Within r²SCAN+rVV10, Al1 N2 Y1 (P3m1) is found to have a theoretical density of 4.60 g cm⁻³, an E_compound − E_competing phases of 317 meV per atom and a crystal binding energy relative to isolated atoms of 5.96 eV/atom.

Within DFT-r2SCAN, ScIr2In (Fm-3m) is found to have a V/N of 17 Å3/atom.

Within r²SCAN+rVV10, I1 Mg2 Sb1 (R-3m) is found to have a formation energy of -0.7 eV/atom.

Within r²SCAN+rVV10, Cu1 K1 S1 (P4/nmm) is found to have a theoretical density of 3.76 g cm⁻³ and a crystal binding energy relative to isolated atoms of 3.47 eV/atom.

Within PBEsol, Reuss's bound at 300 K, NaCl-type lanthanum monosulphide is found to have a PBEsol-calculated K_Reuss at 300 K of 86 GPa. In the lab, it shows a bulk modulus of 83 GPa (fcc).

Al2 Ca1 Zn2 (I4/mmm) (wavelength: 633, thickness: 10) was studied in PBEsol, for the best-conducting or the mean polarisation, where its energy ħω_pl of the lowest plasma resonance (highest-conductivity or mean polarisation) equals 12.65 eV.

Within DFT-r2SCAN, Li3 Nb1 S4 (P-43m) is found to have a V/N of 22 Å3/atom.

cadmium metagermanate ilmenite was studied in DFT-r2SCAN, where its hole effective mass in the heaviest direction equals 3.57 m0, its energy separation between the highest and second-highest valence bands at the VBM k-point equals 0.36 eV, its minimum energy separation to the next conduction band for states near the CBM equals 4.20 eV, its minimum energy spacing between the highest and second-highest valence bands near the band edge equals 0.00 eV, its energy of the lowest opposite-spin conduction state above the conduction band minimum equals 0.00 eV and its energy separation between the VBM and the opposite-spin valence band edge equals 0.00 eV.

Within r²SCAN+rVV10, Ba1 Bi2 Ca2 (Pnma) is found to have a formation energy of -1.1 eV/atom.

CdI2-type germanium(II) iodide (P-3m1) was studied in rev-vdW-DF2, where its formation energy equals -0.3 eV/atom. In the lab, it shows a formation enthalpy of -92 kJ/mol (298 K).

In2 Li1 P1 S2 (P-4m2) (start: r²SCAN) was studied in derived from G₀W₀@r²SCAN, where its computed G0W0 bandgap mismatch relative to a target of 2.3 eV equals 0.00 eV.

Within DFT-r2SCAN, Fe1 Li2 O3 (C2/m) is found to have a largest local moment of 2.93 Bohr magnetons, a saturation magnetisation μ_0M_s of 0.00 T and an energy of the lowest non-ferromagnetic order relative to the ferromagnetic state of -106 meV per magnetic atom.

Within linear response in PBEsol, CaAlGe (P63/mmc) is found to have an electron-phonon coupling parameter λel-ph of 0.22.

Within DFT-r2SCAN, MgPd2Cd (P4/mmm) is found to have a formation energy of -0.6 eV/atom.

Within r²SCAN+U, ilmenite NiTiO3 (R-3) is found to have a theoretical density of 5.07 g cm⁻³ and an E_compound − E_competing phases of -7 meV per atom. Experimentally, it has a density of 5.08 g/cm³.

Within DFT-HSE06, O3 Sn1 Ti1 (R-3) is found to have a computed minimum direct band gap of 2.99 eV, a theoretical density of 4.17 g cm⁻³ and an E_compound − E_competing phases of 7 meV per atom.

Within DFT-HSE06, aluminum orthoarsenate (Cmcm) is found to have a computed Eg of 5.2 eV.

In2 Nb1 S2 (R3m) was studied in r²SCAN+rVV10, where its formation energy equals -0.9 eV/atom.

thorium monosulphide (Fm-3m) was studied in phonons alone in r²SCAN, at 300 K, where its r2SCAN electron mean free path at 300 K equals 9.8 nm.

Within DFT-PBEsol, ordered Ba1.5Sr0.5Pd (P-3m1) is found to have a total magnetic moment per atom of 0.0 μ_B/atom.

Within DFT-r2SCAN, Li2SO4·H2O (P21) is found to have a formation energy of -1.7 eV/atom. In experiments on it, the formation enthalpy is -1734 kJ/mol for Li2SO4(H2O), or -1.797 eV/atom (monoclinic).

Within DFT-r2SCAN, Ni1 O2 Sr1 (Cmcm) is found to have a V/N of 14 Å3/atom. In the lab, it shows a volume of 14.34 Å³/atom (diffraction).

K3TlF4 (Fmm2) was studied in DFT-r2SCAN, where its high-frequency dielectric constant ε∞ (r2SCAN) equals 2.43.

Au1 Ni4 Sc1 (F-43m) was studied in DFT-r2SCAN, where its computed Eg equals 0.0 eV.